Computed values

CsPbPS4 [Pnma] by the Bethe-Salpeter equation for an X-ray absorption spectrum (on r2SCAN's bands) → cross-section at the first peak of the P K edge by the Bethe-Salpeter equation 0.87 Mb
Ce2PtGa [Amm2] by r2SCAN → density 9.09 g/cm³, energy above competing phases 45 meV/atom, cohesive energy 4.98 eV/atom, states at Fermi level 1.14 per eV per atom
Hf4CuSi4 [C2/m], (0 0 1) surface plane by r2SCAN → surface energy 1.9 J/m²
KYBeF6 [P2_1/m] by r2SCAN → lattice thermal conductivity along a at 300 K by the Boltzmann equation in r2SCAN 1.21 W/(m K), lattice thermal conductivity along b at 300 K by the Boltzmann equation in r2SCAN 1.51 W/(m K), lattice thermal conductivity along c at 300 K by the Boltzmann equation in r2SCAN 1.02 W/(m K), free path beyond which half of the heat is carried at 300 K by the Boltzmann equation in r2SCAN 1.4 nm, mean lattice thermal conductivity with one isotope of each element at 300 K by the Boltzmann equation in r2SCAN 1.24 W/(m K), share of the heat-carrying phonons' scattering that is by four-phonon collisions at 300 K by the Boltzmann equation in r2SCAN 27.9 %
NiPdTe [P4/nmm], (100) surface, no spin by r2SCAN → surface energy 0.4 J/m²
V4O5(PO4)2 [P1] by r2SCAN+U → magnetic moment 0.2 μB per atom
AgGaS2 [I-42d], temperature: 300 by Boltzmann equation in PET-MAD, on a structure that the potential relaxed and DFT didn't → share of the lattice thermal conductivity that is tunnelling between modes at 300 K by the Boltzmann equation in a learned potential 13.49 %, share of the heat-carrying phonons' scattering that is by four-phonon collisions at 300 K by the Boltzmann equation in a learned potential 29.9 %, free path beyond which half of the heat is carried at 300 K by the Boltzmann equation in a learned potential 9.2 nm, lattice thermal conductivity along a at 300 K by the Boltzmann equation in a learned potential 0.96 W/(m K), lattice thermal conductivity along b at 300 K by the Boltzmann equation in a learned potential 0.96 W/(m K), lattice thermal conductivity along c at 300 K by the Boltzmann equation in a learned potential 0.82 W/(m K); vs observed: thermal conductivity = 1.5 W/(m K) (in the basal plane, 293 K), thermal conductivity = 1.4 W/(m K) (along c, 293 K)
Ni4Sb3Te5 [R3] by r2SCAN → phonon-limited resistivity at 300 K along the best direction in r2SCAN 30.48 μΩ cm
Tm4Mn4Sn7 [I4/mmm] by r2SCAN → formation energy -0.5 eV per atom
Ca2ZrTiGe2O10 [P-1] by r2SCAN → lattice thermal conductivity along a at 300 K by the Boltzmann equation in r2SCAN 3.07 W/(m K), lattice thermal conductivity along b at 300 K by the Boltzmann equation in r2SCAN 3.56 W/(m K), lattice thermal conductivity along c at 300 K by the Boltzmann equation in r2SCAN 2.89 W/(m K), free path beyond which half of the heat is carried at 300 K by the Boltzmann equation in r2SCAN 11.2 nm, mean lattice thermal conductivity with one isotope of each element at 300 K by the Boltzmann equation in r2SCAN 3.22 W/(m K), share of the heat-carrying phonons' scattering that is by four-phonon collisions at 300 K by the Boltzmann equation in r2SCAN 12.8 %
Mg2SnSiP4 [I-4], temperature: 900, carriers: electrons, doping: 19 by r2SCAN's bands with HSE06's correction to the gap (with spin-orbit coupling) → calculated band gap with spin-orbit coupling 2.33 eV
pyrochlore La2Zr2O7 by r2SCANh → formation energy -3.8 eV per atom; vs observed: formation enthalpy = -4102 kJ/mol (powder, 298 K, high-temperature oxide melt drop solution calorimetry)
K2TiHF7 [P21/m] by G₀W₀@r2SCAN → calculated band gap by G0W0, as the ionisation rates use it 9.63 eV, lifetime of electrons 15 eV above the conduction bottom by G0W0 8.66 fs
Y3Ru [Pnma] by r2SCAN → formation energy -0.3 eV per atom
MgCd4Te5 [I-4m2] by HSE06 → calculated least direct gap 1.85 eV
Na2WO4 [Fd-3m], gap: HSE06, wavelength: 589, thickness: 500 by r2SCAN with independent particles and HSE06's gap → spread of the onset of absorption between polarisations 0.00 eV, absorption coefficient at 589 nm 0.00 per μm, limiting solar efficiency of a film 500 nm thick 0.0 %, electronic permittivity by independent particles 3.22, Abbe number 40.2